First-principles data

According to DFT-r2SCAN, a neutral vacancy on the Mo sublattice (next to 4 Mo and 4 Re) in tetragonal Mo$_3$Re (P4/mmm, #123) (32-site supercell, μ_Re at the Re-rich limit) has a formation enthalpy of 2.39 eV.
In experiments on TiO2 (rutile, P42/mnm), the mean surface energy is 2.2 J/m² (surface enthalpy). At the Buckingham (force field) level, a (001)-oriented TiO$_2$-II surface (Pbcn, #60) (7.4-Å-thick slab) shows a surface energy γ of 1.89 J m⁻².
At the PBE+D3(BJ) level, Si-site B (site 2 of 6) in monoclinic C$_2$Si$_3$ (Cm, #8) (16.7% B doping) (remark: doubtful) shows a mean density of states in a window of roughly ±0.4 eV centred on E$_F$ of 0.143 states/eV per atom.
At the DFT-PBEsol level, a two-dimensional crystal of 3R-NbS$_2$ (1 layer thick) shows an E$_{vac}$ − E$_F$ of 6.11 eV.
In experiments on bulk HfO2 (phase not stated), the smallest direct gap is 5.9 eV. According to rev-vdW-DF2, a (100)-oriented ferroelectric orthorhombic HfO$_2$ surface (7.9-Å-thick slab) has a theoretical lowest direct bandgap of 3.994 eV.
At the DFT-PBE level, hexagonal W$_2$MoN$_3$ (P$\bar{6}$2m, #189) (remark: doubtful) shows a mean density of states in a window of roughly ±0.2 eV centred on E$_F$ of 0.500 states/eV per atom.
According to DFT-PBE, a neutral vacancy on the Al sublattice (site 1 of 2) in trigonal InGaAlN$_3$ (P3m1, #156) (36-atom simulation cell) (remark: doubtful: the moment doesn't fit the electron count, so bands are partly filled on this k-mesh) has a theoretical energy gap between occupied and unoccupied states of 0.000 eV and a theoretical maximum bandgap in the neighbourhood of the Fermi energy of 0.461 eV.
According to PBE+D3(BJ), monoclinic TiSnS$_4$ (C2/m, #12) has a volume of 20.4 Å³ per atom.
According to HSEsol, a two-dimensional crystal of Janus SnSSe (P3m1, #156) (3-layer-thick film) (remark: doubtful) has a CBM depth below vacuum of 4.97 eV.
According to DFT (LDA), a (010)-oriented monoclinic Al$_4$PAs$_3$ surface (Cm, #8) (9.9-Å-thick slab) (remark: doubtful: it includes the strain energy of another functional's geometry) has a surface energy γ of 0.85 J m⁻².
At the PET-OMAD-S+D3(BJ) (machine-learned potential) level, monoclinic Hf$_2$Zr$_3$S$_{10}$ (C2/m, #12) shows a VRH shear modulus G of 32.81 GPa, an E$_{Hill}$ of 80.57 GPa and a ν$_H$ of 0.228.
According to DFT-PBE, monoclinic Cu$_3$In$_2$AlO$_6$ (C2/m, #12) (remark: doubtful: it includes the strain energy of another functional's geometry) has a ΔH$_f$ of -1.33 eV per atom.
According to DFT-PBE, a (11$\bar{2}$0)-oriented rhombohedral In$_5$NP$_2$As$_2$ surface (R3m, #160) (4.2-Å-thick slab) has a surface energy γ of 0.31 J m⁻².
According to optB88-vdW, Te substituting for As (next to 1 Al and 3 In) in In3Al2P3As2 (R3m) (16.7% Te) has a theoretical maximum bandgap in the neighbourhood of the Fermi energy of 0.653 eV and a theoretical energy gap between occupied and unoccupied states of 0.000 eV.
At the PBE+D3(BJ) level, rhombohedral Sb$_2$Se$_2$Te (R3m, #160) shows a ΔH$_f$ of -0.23 eV per atom.
According to HSEsol, tetragonal KNaPdH$_4$ (I$\bar{4}$m2, #119) has a theoretical energy gap of 3.47 eV.
In the lab, Co (P63/mmc) shows a saturation moment per atom of 1.7 μB (bulk). According to DFT (LDA), α-Co has a total magnetic moment per atom of 1.55 μB/atom.
According to r2SCAN+D3(BJ), a two-dimensional crystal of trigonal SiSSe (P3m1, #156) (3-layer-thick film) has an average electron effective mass of 0.26 m_0.
At the DFT-r2SCAN level, the (111) surface of Cs2SnI6 (Fm-3m) (20.0 Å film) shows a surface energy γ of 0.07 J m⁻².
At the DFT-PBEsol level, Te-site As in monoclinic Te$_2$S (C2, #5) (substitution level 1/16) shows an energy of substitution of 0.20 eV.
According to PET-OMat-S (machine-learned potential), cubic AlB$_3$N$_4$ (P$\bar{4}$3m, #215) has a volume of 7.1 Å³ per atom.
At the DFT-PBE level, a (111)-cut slab of Pd (roughly 13 angstroms thick) shows a mean density of states in a window of roughly ±0.2 eV centred on E$_F$ of 2.175 states/eV per atom.
At the DFT (LDA) level, Se-site Br (next to 3 Bi) in a sheet of Bi$_3$SbSe$_3$Te$_3$ (substitution level 1/6) (remark: doubtful) shows an E$_{vac}$ − E$_F$ of 4.63 eV.
At the DFT-r2SCAN level, a neutral vacancy on the Zn sublattice in cubic Cd$_3$ZnS$_4$ (P$\bar{4}$3m, #215) (32-atom simulation cell) (remark: doubtful: the moment doesn't fit the electron count, so bands are partly filled on this k-mesh) shows a theoretical maximum bandgap in the neighbourhood of the Fermi energy of 1.801 eV and a theoretical energy gap between occupied and unoccupied states of 0.000 eV.
In experiments on Na3Sb (P63/mmc), a = 5.366 Å. At the DFT-r2SCAN level, hexagonal Na$_3$Sb shows a lattice parameter a of 5.326 angstrom and a lattice constant c of 9.487 angstrom.
At the PET-OMAD-S+D3(BJ) (machine-learned potential) level, a sheet of InSbSeTe2 (R3m) (2 layers) shows a cleavage energy of 0.76 J m⁻².
According to DFT-r2SCAN, Au4Al5Zn3 (P-42m) has a mean density of states in a window of roughly ±0.4 eV centred on E$_F$ of 0.332 states/eV per atom.
At the r2SCANh level, Ni3Zn2O8 (P63mc) shows a theoretical maximum bandgap in the neighbourhood of the Fermi energy of 1.341 eV and a theoretical energy gap between occupied and unoccupied states of 1.341 eV.
According to DFT-PBEsol, a (001)-oriented surface of neighborite (NaMgF$_3$) (8.0-Å-thick slab) has a surface energy γ of 0.67 J m⁻².
At the PET-MAD-S 1.6 (machine-learned potential) level, orthorhombic Zn$_2$Cd$_2$Se$_2$STe (Pmm2, #25) shows a VRH shear modulus G of 21.21 GPa, an E$_{Hill}$ of 56.06 GPa, a highest zone-center phonon frequency of the computed cell of 269.5 cm^-1, a formation energy referenced to the Pmm2 phases of Cd$_4$Se$_2$STe and Zn$_4$Se$_2$STe of 17.04 meV per atom, a ν$_H$ of 0.322 and a polycrystalline P-wave velocity of 3.885 km/s.
At the vdW-DF-cx level, a sheet of Sn2SSe (P21/m) (2 layers) shows an IP of 4.48 eV.
At the DFT-PBE level, a (110) film of WGeSi (about 9 Å thick, with Ta for the outermost Ge) (remark: doubtful: the k-mesh, or the interpolation on it, may be too coarse) shows a mean density of states in a window of roughly ±0.2 eV centred on E$_F$ of 0.616 states/eV per atom.